When rock-salt EuSe is calculated with HSEsol, the average volume per atom is 28.7 Å^3/atom. In the lab, EuSe (Fm-3m) shows a volume of 29.66 Å³/atom (diffraction). We ran revPBE on LiMnPO4 in Pnma and found that its electronic contribution to the dielectric constant is 3.18. When goslarite (ZnSO4·7H2O) is calculated with r2SCAN+rVV10, the calculated smallest direct band-gap energy E_g,dir is 5.53 eV. When InLa4S9Sb in P4_12_12 is calculated with revPBE, the calculated E_g is 2.32 eV. Measurements on it find an optical gap of 2.07 eV. When γ-Si3N4 in Fd-3m is calculated with rev-vdW-DF2, the average volume per atom is 8.4 Å^3/atom. Experimentally, Si3N4 (P63/m) has a volume of 10.39 Å³/atom (150 K, diffraction). When P2Pd3S8 in P-3m1 is calculated with PBE0, the average volume per atom is 25.7 Å^3/atom. When it is measured, the volume is 22.54 Å³/atom (diffraction). When 1T-S2Zr is calculated with hybrid DFT (HSE06), the calculated smallest direct band-gap energy E_g,dir is 2.60 eV. When pyrochlore Cd2O7Re2 is calculated with DFT (r2SCAN), the Re spin magnetic moment m_s is 0.90 Bohr magnetons.